crystal & space group & case & method & result & experiment \\
\hline
NaLiNb2O6 & R3 & Ba substituting for Na, 1 in 4 & DFT-PBEsol & lattice parameter a 5.456 angstrom; unit cell dimension c 13.84 angstrom; average distance from the impurity site to the 6 nearest atoms 2.648 angstrom; change in average atomic volume 4.536 % & - \\
HfTi3O8 & Pm & N substituting for O (site 5 of 8), 1 in 16 & DFT-PBEsol & lattice parameter a 6.070 angstrom; b-axis lattice constant 3.812 angstrom; unit cell dimension c 9.086 angstrom; average distance from the impurity site to the 3 nearest atoms 2.045 angstrom; change in average atomic volume 0.544 % & - \\
InGa3N4 & P3m1 & - & DFT-PBE & lattice parameter a 3.305 angstrom; unit cell dimension c 10.83 angstrom & - \\
N$_3$Nb$_2$Ta & Amm2, no. 38 & Hf$_{\mathrm{Ta}}$, 1-in-5 replacement & DFT-r2SCAN & lattice parameter a 2.880 angstrom; b-axis lattice constant 2.958 angstrom; unit cell dimension c 15.36 angstrom; average distance from the impurity site to the 6 nearest atoms 2.250 angstrom; change in average atomic volume 0.525 % & - \\
Al$_2$CNZr$_4$ & P-3m1, no. 164 & - & DFT-PBEsol & lattice parameter a 3.262 angstrom; unit cell dimension c 14.34 angstrom & - \\
L12 Fe3Pd & Pm-3m & - & DFT-PBE & lattice parameter a 3.728 angstrom & a = 3.818 Å (diffraction) \\
delafossite copper indium oxide & - & - & DFT-PBEsol & lattice parameter a 3.295 angstrom; unit cell dimension c 17.27 angstrom; crystallographic density D$_x$ 6.456 g cm⁻³; mean NN distance 1.910 angstrom; minimum nearest-neighbour distance 1.822 angstrom & a = 3.29, c = 17.39 Å (3-layer polytype, powder) \\
GeSi & Pm, no. 6 & Ga$_{\mathrm{Si}}$ (next to 4 Ge), 1-in-16 replacement & DFT-PBE & lattice parameter a 6.554 angstrom; b-axis lattice constant 3.939 angstrom; unit cell dimension c 6.869 angstrom; average distance from the impurity site to the 4 nearest atoms 2.462 angstrom; change in average atomic volume 0.494 % & - \\
HgTe$_5$Zn$_4$ & R3m, no. 160 & Al$_{\mathrm{Zn}}$ (site 4 of 4), dopant: Al, 8.33% & DFT-PBE & lattice parameter a 4.486 angstrom; unit cell dimension c 54.06 angstrom; average distance from the impurity site to the 4 nearest atoms 2.706 angstrom; change in average atomic volume 1.500 % & - \\
BiS$_2$Sb$_3$Te$_4$ & Cm, no. 8 & Se$_{\mathrm{S}}$ (next to 3 Bi), 1-in-6 replacement & PBE+D3(BJ) & lattice parameter a 7.245 angstrom; b-axis lattice constant 4.187 angstrom; unit cell dimension c 19.45 angstrom; average distance from the impurity site to the 3 nearest atoms 2.902 angstrom; change in average atomic volume 0.677 % & - \\
Al$_7$As$_5$P$_2$ & R3m, no. 160 & Ge$_{\mathrm{Al}}$ (site 5 of 7), dopant: Ge, 4.76% & DFT-PBE & lattice parameter a 4.018 angstrom; unit cell dimension c 68.70 angstrom; average distance from the impurity site to the 4 nearest atoms 2.519 angstrom; change in average atomic volume 0.538 % & - \\
Ge2Si3C3Sn2 & P3m1 & - & DFT-r2SCAN & lattice parameter a 3.600 angstrom; unit cell dimension c 14.94 angstrom & - \\